[PBEsol] BaScAgS2Se (Cmcm): calculated band gap = 0.96 eV
[r2SCAN] MnCo3Ga4 (P4/mmm): density of states within about 0.2 eV of the Fermi level = 0.502 states/eV per atom, spin polarisation near the Fermi level = 11.43 %, largest spin moment on one atom = 3.304 μB
[HSE06] monoclinic TaRb2F2Br4 (110) (C2/m), 17.8 Å film: density of states within about 0.2 eV of the Fermi level = 0.482 states/eV per atom
[PBEsol] tetragonal Y2Ba2Ge2O (100) (I4/mmm), 7.0 Å film: surface energy = 1.03 J/m²
[PBEsol] rhombohedral Hf4C3 (11-20) (R-3m), 4.9 Å film: surface energy = 3.28 J/m²
[PBEsol] β-platinum dioxide (001) (Pnnm), 7.9 Å film: work function = 5.73 eV
[r2SCAN] GaIn3Se3S, Ga-site Sn in a sheet, 1 in 4 (remark: doubtful): substitution energy = 1.43 eV
[r2SCAN] trigonal YIr2O6 (P-31m): largest spin moment on one atom = 0.747 μB
[HISS] orthorhombic PdTl2ClBr3 (010) (Amm2), 20.2 Å film: calculated smallest direct gap = 2.655 eV
[r²SCAN+D3(BJ)-ATM] tetragonal ZnPt14V (P4/mmm), neutral Pt-site vacancy (site 1 of 5), 32-atom cell: density of states within about 0.4 eV of the Fermi level = 1.006 states/eV per atom
[PBEsol] monoclinic Sn2SrCs2Se4 (C2/m): elastic Debye temperature = 149.6 K
[PET-OMat-S+D3(BJ) (machine-learned potential)] monoclinic AlZnSbTe (Cm): bulk modulus = 50 GPa
[r2SCAN] Zn5S2SeTe2 (R3m), (11-20) surface, 6.0 Å film: calculated smallest direct gap = 2.593 eV
[HSE06] triclinic InSn3Ge11C3 (P1), middle pair (remark: doubtful: it includes the strain energy of another functional's geometry): interaction energy of the pair (negative for attraction) = -1.005 eV
[LDA] Sn2SiN4 (Imma) (remark: doubtful: it includes the strain energy of another functional's geometry): energy of mixing from Si3N4 and Sn3N4 in the Fd-3m structure = 102.1 meV/atom
[r2SCAN] monoclinic Ni2Co3V (C2/m) (remark: doubtful): volume = 11.0 Å³ per atom
[PBEsol] cubic NiIrSi (F-43m), Si-site Zn, 1 in 8: density of states within about 0.4 eV of the Fermi level = 0.527 states/eV per atom
[vdW-DF2] tetragonal Al2Ag2Co (100) (I4mm), 11.8 Å film (remark: doubtful): work function = 4.52 eV
[HSE06] cubic YLaMg4 (F-43m), Mg-site In, 1 in 32: density of states within about 0.4 eV of the Fermi level = 0.797 states/eV per atom
[r2SCAN] tetragonal Zn2BeMgO4 (I-42m), Mg-site Au, 1 in 4: net spin moment of the cell = 0.919 μB, largest spin moment on one atom = 0.329 μB
[r2SCAN] GaAl6P6Sb (Cm), In substituting for Al (site 4 of 6), 1 in 18: substitution energy = 0.81 eV
[BEEF-vdW] hexagonal Pd2ZrSb (10-10) (P63/mmc), 7.7 Å film (remark: doubtful: it includes the strain energy of another functional's geometry): surface energy = 1.36 J/m²
[r²SCAN+SOC] LaPdCuSn2 (P21/m), (010) surface, 13.4 Å film (remark: doubtful: it includes the strain energy of another functional's geometry): surface energy = 1.05 J/m²
[HSEsol] MnCo3 (I4/mmm): density of states within about 0.2 eV of the Fermi level = 0.257 states/eV per atom, spin polarisation near the Fermi level = -20.47 %, largest spin moment on one atom = 3.718 μB; vs lab value: Co0.75Mn0.25 (alloy, Fm-3m): ordered moment = 0.6 μB (for Co, average moment)